Simulation summary

With EAM (force field), we obtain for B2 AuTi a VRH shear modulus G of 19.29 GPa, a Hill-averaged Young's modulus of 55.19 GPa, a C11 of 133.6 GPa, a C12 of 131.1 GPa, a C44 of 58.52 GPa and a Hill-averaged Poisson ratio of 0.430.
With DFT-PBE, we obtain for In4Ga4P5As3 (Cm) (Cm order with 58% unlike pairs) an average volume per atom of 24.6 A^3/atom.
In experiments on ScNbO4 (P2/c), the optical gap is 4.8 eV (from a fit with excitons, not a Tauc plot, at room temperature, by diffuse reflectance, on a powder). With GW (G0W0 from PBE), we obtain for ScNbO4 (P-4m2) a calculated minimum direct band gap of 3.210 eV.
Calculations on GaIn₂AsSb₂ (P3m1) with MACE-MPA-0 (machine-learned potential) yield an average volume per atom of 31.9 A^3/atom.
With DFT-PBE, we obtain for delafossite CuAlO2 (R-3m) (+1.6% biaxial strain in the (0001) plane) a me* of 0.68 m0.
With HSE06@PBE, we obtain for a sheet of WSTe a calculated minimum direct band gap of 2.218 eV.
With DFT-PBEsol, we obtain for MnCoNi₆ (P4/mmm) (+2% uniaxial strain along [001]) an electronic DOS in a window of about ±0.2 eV centered on the Fermi energy of 1.169 states/eV per atom, a spin polarization ratio near the Fermi energy of -61.68 %, a maximum local spin moment of 3.227 μB, an E(ε) − E(0) of 2.501 meV atom⁻¹ and a uniaxial stress (+ tensile, − compressive) of 3.703 GPa.
Calculations on ordered Hf₀.₅Zr₀.₅O₂ (Pmmn) (+1.5% biaxial strain in the (001) plane) with DFT-r2SCAN (remark: doubtful) yield a hole effective mass (harmonic mean over directions) of 1.427 m0.
With DFT-PBE, we obtain for PtPdSi2 (Cc) (+2% biaxial strain in the (010) plane) an average volume per atom of 15.5 A^3/atom.
With DFT-PBEsol, we obtain for ordered Hg₀.₂₅Zn₀.₇₅Te (P3m1) a ΔEf of -0.32 eV atom⁻¹.
With TPSS, we obtain for Pd2Ni2GeSi3 (Pm) (+1.5% biaxial strain in the (010) plane) an electronic DOS in a window of about ±0.2 eV centered on the Fermi energy of 0.291 states/eV per atom.
Calculations on Ca₃CTe (Pm3̄m) (-0.75% uniaxial strain along [001]) with DFT-PBEsol yield a mass per unit volume of 3.554 g/cc, an average nearest-neighbour interatomic distance of 2.677 Å, a shortest Te–X distance (X in the first shell) of 3.496 Å, a maximum distance from Te to its first-shell neighbors of 3.512 Å and a mean lateral strain ε_lat of 0.156 %.
With SevenNet-0 (machine-learned potential), we obtain for Sr₆CN₂Te (P4/mmm) an average volume per atom of 26.5 A^3/atom.
Calculations on Y3Sc2AlN6 (P3m1) (P3m1 order with 21% unlike pairs) with DFT-PBE yield an average volume per atom of 12.6 A^3/atom.
With DFT-PBE, we obtain for SnPb3Ge4 (Pmm2) an average volume per atom of 32.8 A^3/atom.
Calculations on IrCoNi₂Si₈ (Cm) with DFT-PBE yield a calculated VBM–CBM gap of 0.00 eV.
Calculations on Ge3Hf3N8 (P-6) with DFT (LDA) yield a hole effective mass (harmonic mean over directions) of 1.297 m0.
With SevenNet-l3i5 (machine-learned potential), we obtain for GeSO₃ (P2₁/m) (remark: doubtful: it relaxed to a cell whose proportions differ from the given one's by over 8%) a bulk modulus of 11 GPa.
Calculations on CoPtAl₅ (Cm) with DFT-PBE (remark: doubtful: it includes the strain energy of another functional's geometry) yield a ΔEf of -0.35 eV atom⁻¹.
With rSCAN, we obtain for HfW2CrN2 (P4mm) an electronic DOS in a window of about ±0.2 eV centered on the Fermi energy of 0.343 states/eV per atom.
With optB86b-vdW, we obtain for half-Heusler HfNiSi (+2.25% uniaxial strain along [001]) an E(ε) − E(0) of 5.318 meV atom⁻¹ and a uniaxial stress (+ tensile, − compressive) of 4.746 GPa.
Calculations on LaRu₃Si₂ (P6/mmm) (started as P63/mcm) with PW91 yield an electronic DOS in a window of about ±0.4 eV centered on the Fermi energy of 0.859 states/eV per atom.
Calculations on NbMoN2I2 (P-6m2) with optB88-vdW yield an electronic DOS in a window of about ±0.2 eV centered on the Fermi energy of 0.693 states/eV per atom.
Calculations on Ru₂IrCo (P3m1) with MACE-MPA-0 (machine-learned potential) yield a C44 of 136.0 GPa, a Hill-averaged Poisson ratio of 0.270, a longitudinal sound velocity vl (polycrystalline) of 6.175 km s⁻¹, a transverse sound velocity vt of the polycrystalline aggregate of 3.468 km s⁻¹ and a θD^el of 483.7 K.
Experimentally, ScRu (Pm-3m) has a volume of 16.43 Å³/atom (diffraction). Calculations on CsCl-type ScRu with DFT-PBE yield an average volume per atom of 16.5 A^3/atom.
Calculations on AgAl3 (P4/mmm) with DFT-PBE yield a mass per unit volume of 4.679 g/cc, an average nearest-neighbour interatomic distance of 2.860 Å, a unit cell dimension a of 2.885 Å, a unit-cell edge length c of 8.050 Å and an average of the 12 shortest interatomic distances from the Ag site of 2.864 Å.
With DFT-PBEsol, we obtain for Ge₂SiN₄ (P2₁/m) (-1.5% biaxial strain in the (001) plane) an average volume per atom of 11.5 A^3/atom.
Calculations on Ce4AuAgCu2 (Pmmm) with DFT-PBE yield an average volume per atom of 22.2 A^3/atom.
With DFT-r2SCAN, we obtain for YMn₂GeC (Cmcm) (spins ferromagnetic) (remark: doubtful: it includes the strain energy of another functional's geometry) a ΔEf of -0.43 eV atom⁻¹.
With DFT-PBE, we obtain for Ni2Pt2GeSi3 (Pm) an electronic DOS in a window of about ±0.4 eV centered on the Fermi energy of 0.283 states/eV per atom.
With DFT-PBE, we obtain for a 2D slab of ordered WS₁.₅Se₀.₅ (remark: doubtful) an ionization potential of 5.71 eV.
Calculations on InBNP (P3m1) with TPSS (remark: doubtful: it includes the strain energy of another functional's geometry) yield a ΔEf of 0.28 eV atom⁻¹.